According to MACE-MPA-0 (machine-learned potential), Ni₂SnSb (P6̄m2) (biaxial ε_∥ = -1.2%, (0001) plane) has an elastic strain energy of 3.262 meV atom⁻¹ and a half-trace of the in-plane stress tensor (compression negative) of -2.486 GPa.

According to r2SCAN meta-GGA, AlB₅N₆ (R3) has a C33 of 733.0 GPa, a C44 of 260.0 GPa, a Poisson's ratio ν_H in the Hill approximation of 0.177, a H_V (empirical estimate) of 42.36 GPa, a longitudinal wave velocity of the polycrystalline aggregate of 14.38 km/s and a shear sound speed (polycrystalline) of 9.006 km/s.

According to DFT (PBEsol), boron arsenate (F4̄3m) (same cell size and shape as BNbO₄) (remark: without LO-TO splitting) has an ω_max(Γ) of 902 cm-1.

Measurements on SrP (P-62m) find a volume of 28.14 Å³/atom (diffraction). At the DFT (PBEsol) level, SrP (P6̄m2) shows a mean atomic volume of 27.6 Å³/atom.

Measurements on Si0.5Ge0.5 (alloy, amorphous) find an optical gap of 1.45 eV (film, hydrogenated a-Si,Ge:H, about 50 at.% Ge, glow discharge, Tauc plot). According to optB88-vdW, SiGe (Imm2) has a calculated energy gap of 0.66 eV.

According to DFT (PBEsol), Cu₂TlAlSe₂S₂ (P1) has a heat of formation of -0.46 eV atom⁻¹.

According to WC, TiSiC₂ (P3m1) (under an applied pressure of 12 GPa) has a calculated energy gap of 0.99 eV.

According to DFT (PBEsol), Ba₃Li₂Zn (P4/mmm) has a mean density of states in a window of roughly ±0.2 eV centred on E_F of 1.143 states/eV per atom, a G_H of 9.20 GPa, a modulus of elasticity (Hill average) of 22.56 GPa, a C11 of 25.77 GPa, a C12 of 8.45 GPa and a C13 of 9.65 GPa.

According to DFT (PBEsol), CdHg4Se5 (I-4) has a heat of formation of -0.28 eV atom⁻¹.

According to DFT (PBEsol), B3 beryllium sulfide has a mean atomic volume of 14.2 Å³/atom.

According to HSE06 hybrid DFT, Sc₆Zn₂CO (Fm3̄m) has a Debye temperature (elastic) of 576.0 K.

When AgInSe2 (I-42d) is measured, the formation enthalpy is -241.8 kJ/mol. According to PBEsol+D3, chalcopyrite AgInSe2 (I-42d) (remark: doubtful: it includes the strain energy of another functional's geometry) has a heat of formation of -0.36 eV atom⁻¹.

According to r2SCAN meta-GGA, NaRbBi₂Se₄ (C2) (remark: without LO-TO splitting) has an ω_max(Γ) of 180 cm-1.

At the r2SCAN meta-GGA level, Be₂CdZn₂S₅ (R3m) shows a minimum optical phonon frequency ω_min at the Γ point (imaginary modes negative) of 42.75 cm-1.

At the MACE-MPA-0 (machine-learned potential) level, PbAl₂Si₂O₈ (P3̄) shows a minimum optical phonon frequency ω_min at the Γ point (imaginary modes negative) of 56.92 cm-1.

At the CHGNet 0.3.0 (machine-learned potential) level, ZrTi₂O₆ (Cm) (under an applied pressure of 7.5 GPa) shows a mean atomic volume of 11.4 Å³/atom.

At the r2SCAN meta-GGA level, Mg₂MnHgTe₄ (P3m1) (remark: not the ground state) shows a CBM effective mass of 0.15 m₀.

According to HSE06 hybrid DFT, Si₄C₃Ge (I4̄2m) (under an applied pressure of 2.5 GPa) has a calculated energy gap of 0.78 eV.

At the PBEsol+SOC level, In₄SbN₃ (Pm3̄m) shows a calculated energy gap of 0.00 eV.

At the r2SCAN+rVV10 level, Mn2GaBi3 (P-4m2) shows a heat of formation of 0.10 eV atom⁻¹.

According to SevenNet-l3i5+D3(BJ) (machine-learned potential), BaSn₂N₂ (R3̄m) (remark: without LO-TO splitting) has an ω_max(Γ) of 418 cm-1.

At the r2SCAN+D3(BJ) level, Al₂B (R3̄m) shows a mean density of states in a window of roughly ±0.2 eV centred on E_F of 0.253 states/eV per atom, a direction-averaged Drude plasma frequency of 9.657 eV, an intraband plasma energy for polarisation parallel to the basal plane of 9.799 eV, an unscreened plasma frequency along c of 9.367 eV, a product of resistivity and electron mean free path, averaged over directions of 7.051 10⁻¹⁶ Ω m² and a basal-plane ρλ of 6.907 10⁻¹⁶ Ω m².

According to DFT (PBEsol), NbRu (Cmcm) has a mean density of states in a window of roughly ±0.2 eV centred on E_F of 0.756 states/eV per atom, a mean Fermi speed of 4.048 10⁵ m/s, a direction-averaged Drude plasma frequency of 5.088 eV and a product of resistivity and electron mean free path, averaged over directions of 9.225 10⁻¹⁶ Ω m².

At the DD-r2SCANH level, Cd5SSeTe3 (R3m) (+1.6% uniaxial strain along [0001], other dimensions held) shows a calculated lowest direct band-gap energy E_dir of 1.218 eV.